## Ga$_3$SiCN$_3$ [Pm, monoclinic]
r²SCAN+rVV10 results
mass density: 5.50 g/cm³
E$_{compound}$ − E$_{competing}$ phases: 48 meV atom⁻¹
crystal binding energy relative to isolated atoms: 5.13 eV atom⁻¹

## Mg$_2$As$_2$O$_7$·2H$_2$O [P2$_1$/c, monoclinic], Na interstitial defect (Na$_{\mathrm{i}}$)
r2SCAN results
remark: may include the filling of a band
binding energy (BE) of one additional Na atom: 0.47 eV
single-Na insertion potential: 0.47 V

## tetragonal tungsten disilicide [I4/mmm, tetragonal], Cr in dilute solid solution
r2SCAN results
dilute heat of solution of Cr: -0.53 eV
ΔH$_{sol}$(Cr) at saturation: 0.27 eV
misfit volume of Cr: -4.3 Å3

## Fe$_3$CoB$_4$ [Pm, monoclinic]
r2SCAN results
lowest formation energy of an A$_B$ + B$_A$ antisite defect pair: 0.08 eV

## HfMoN$_2$ [Pmmn, orthorhombic]
r2SCAN results
modulus of elasticity in shear: 207 GPa
modulus of elasticity: 511 GPa

## Ta$_2$CN [P4/mmm, tetragonal]
r2SCAN results
remark: 100% if the elements aren't told apart
largest {hkl} Wulff area fraction: 68 %

## Ba2Nb15O32 [R-3], (0001) surface
r2SCAN results
E$_{surf}$: 0.8 J m⁻²

## Cd$_4$ZnS$_5$ [R3m, rhombohedral]
r2SCAN results
formation energy: -0.8 eV atom⁻¹

## LiIr$_4$Al$_3$ (100) surface [I4/mmm, tetragonal]
r2SCAN results
vacuum work function: 4.8 eV

## Sr$_{32}$HfV$_7$N$_{32}$ [P1, triclinic]
r2SCAN results
calculated bandgap: 0.5 eV

## GaAsO4 [C2221]
r²SCAN+rVV10 results
calculated bandgap: 4.1 eV

## PbMg$_7$Ni$_{16}$O$_{32}$ [C2, monoclinic]
r²SCAN+U results
mass density: 5.32 g/cm³
E$_{compound}$ − E$_{competing}$ phases: 55 meV atom⁻¹

## face-centered cubic neodymium, no spin
r2SCAN results
average volume per atom: 36 A^3/atom
observed: Nd (P63/mmc): volume 34.18 Å³/atom (diffraction)

## CeFeSi [P4/nmm, tetragonal]
r2SCAN results
mass density: 6.58 g/cm³
E$_{compound}$ − E$_{competing}$ phases: 24 meV atom⁻¹
crystal binding energy relative to isolated atoms: 4.91 eV atom⁻¹
density of states at the Fermi level: 0.92 per eV per atom

## gadolinium tungstate [Pbcn, orthorhombic], neutral W vacancy defect (Vac$_{\mathrm{W}}$)
r2SCAN results
vacancy-induced Δμ$_{tot}$: 0.00 Bohr magnetons

## RhSn$_4$ [I4$_1$/acd, tetragonal]
r2SCAN results
average volume per atom: 23 A^3/atom

## Gd$_2$Tl$_3$Sn$_3$ (112) surface [Pmmm, orthorhombic]
r2SCAN results
r2SCAN molecular adsorption energy of H$_2$: -0.20 eV

## NiAs-type scandium monotelluride
r2SCAN results
net magnetization: 0.0 μ_B/atom

## MgCdSeS [P3m1, trigonal]
py-sc-fermi, on r²SCAN's energies with HSE06's band edges results
log₁₀(p/cm⁻³) at 300 K: 15.3

## MgNiMn3O8 [P63mc]
r²SCAN+U results
modulus of elasticity in shear: 72 GPa
modulus of elasticity: 188 GPa

## Mn$_6$FeSnN$_2$ (100) surface [P4/mmm, tetragonal]
r2SCAN results
r2SCAN molecular adsorption energy of H$_2$: -0.20 eV

## corundum-type gallium(III) oxide, start: r²SCAN
G0W0 from r²SCAN results
lowest direct r2SCAN+G0W0 bandgap: 5.51 eV
energy difference between the lowest direct and fundamental quasiparticle gaps (G₀W₀, r²SCAN starting point): 0.27 eV
observed: smallest direct gap 5.3 eV (α (corundum))

## Ba$_2$CuSi [Amm2, orthorhombic]
r2SCAN results
average volume per atom: 31 A^3/atom

## GdTaSi [P4/nmm, tetragonal]
r2SCAN results
average energy of a set of vacancies: 3.09 eV